Simulation summary

Task: estimate the HISS result for the (010) surface of Cu2CdSiS3Se [#8] (7.7-Å-thick slab).
Answer: theoretical minimum direct band gap 3.165 eV

Q: What does HSE12+SOC give for the (100) surface of YBiV2O8 [#119] (7.2-Å-thick slab)?
A: The theoretical minimum direct band gap is 4.805 eV.
In experiments on bulk Bi0.5Y0.5VO4 (alloy, I41/amd), the band gap is 2.7 eV (diffuse reflectance onset).

Q: What does DFT-PBEsol give for the (100) surface of Cd2OSe [Cmc21] (9.3 Å film)?
A: The theoretical minimum direct band gap is 0.725 eV.

Q: What does HSEsol give for the (110) surface of chalcopyrite-ordered InGaAs2 (12.5-Å-thick slab)?
A: The theoretical minimum direct band gap is 1.361 eV.
Experimentally, bulk Ga0.5In0.5As (alloy, F-43m) has a band gap of 0.75 eV.

Q: What does DFT-HSE06 give for the (111) surface of Cs2PoI6 [Fm-3m] (13.5 Å film)?
A: The theoretical minimum direct band gap is 2.628 eV.

Q: What does DFT-HSE06 give for Na4TlI5 [#71]?
A: The theoretical minimum direct band gap is 3.855 eV.

Q: What does HISS give for the (010) surface of AuGaS2 [Cc] (8.4 Å film)?
A: The theoretical minimum direct band gap is 3.107 eV.

Q: What does DFT (LDA) give for AgCrO3F [C2/m]?
A: The theoretical minimum direct band gap is 1.842 eV.

Q: What does r²SCAN+D3(BJ) give for ScTeI [#59]?
A: The theoretical minimum direct band gap is 0.995 eV.

Task: estimate the DFT-r2SCAN result for the (010) surface of MgSnPAs [#9] (8.5-Å-thick slab).
Answer: theoretical minimum direct band gap 1.422 eV

Q: What does TASK give for the (100) surface of Ca2MgSbBi [Cmc21] (9.4 Å film)?
A: The theoretical minimum direct band gap is 1.653 eV.

Q: What does DFT-HSE06 give for the (110) surface of MgAuBiTe3 [#11] (7.8-Å-thick slab)?
A: The theoretical minimum direct band gap is 1.641 eV.

Q: What does r²SCAN+D3(BJ) give for an isolated sheet of AsSeCl [#156] (2-layer stack)?
A: The theoretical minimum direct band gap is 1.060 eV.

Q: What does WC give for the (110) surface of zircon-type ScAsO4 [#141] (9.5-Å-thick slab)?
A: The theoretical minimum direct band gap is 3.486 eV.

Task: estimate the N12-SX result for the (010) surface of Cs2SiH2F4 [C2/m] (5.9 Å film).
Answer: theoretical minimum direct band gap 5.090 eV

Task: estimate the DFT-PBEsol result for the (11-20) surface of SnGe4S3Te2 [#160] (8.1-Å-thick slab).
Answer: theoretical minimum direct band gap 0.859 eV

Q: What does DFT-PBEsol give for the (110) surface of Ta2SnO6 [#12] (14.1-Å-thick slab) (remark: doubtful: the cells may differ in a second way, such as a distortion that only some of them made, so their differences needn't come from the stated change)?
A: The theoretical minimum direct band gap is 2.492 eV.

Task: estimate the DFT-HSE06 result for the (100) surface of Fr2NbSeBr5 [#107] (15.1-Å-thick slab).
Answer: theoretical minimum direct band gap 2.443 eV

Q: What does DFT (LDA) give for the (010) surface of InTaO3 [C2/m] (8.3 Å film)?
A: The theoretical minimum direct band gap is 1.786 eV.

Task: estimate the HLE17 result for BeZnSe2 [#31].
Answer: theoretical minimum direct band gap 3.185 eV

Task: estimate the DFT-r2SCAN result for the (0001) surface of Bi2S3 [#167] (6.2-Å-thick slab).
Answer: theoretical minimum direct band gap 1.440 eV
As measured, Bi2S3 (Pnma) has a smallest direct gap of 1.7 eV (electrodeposited film).

Task: estimate the DFT-PBEsol result for the (110) surface of YAlSi [#109] (4.3-Å-thick slab) (remark: doubtful: the gap is so narrow that the bands may be crossed or inverted).
Answer: theoretical minimum direct band gap 0.031 eV

Task: estimate the DFT (LDA) result for the (010) surface of CaYO4 [#8] (7.5-Å-thick slab) (remark: doubtful: the gap is so narrow that the bands may be crossed or inverted).
Answer: theoretical minimum direct band gap 0.052 eV

Task: estimate the DFT-HSE06 result for the (100) surface of Ga2O3 [#60] (11.0-Å-thick slab).
Answer: theoretical minimum direct band gap 4.096 eV
When bulk Ga2O3 (β, monoclinic, C2/m) is measured, the smallest direct gap is 4.76 eV.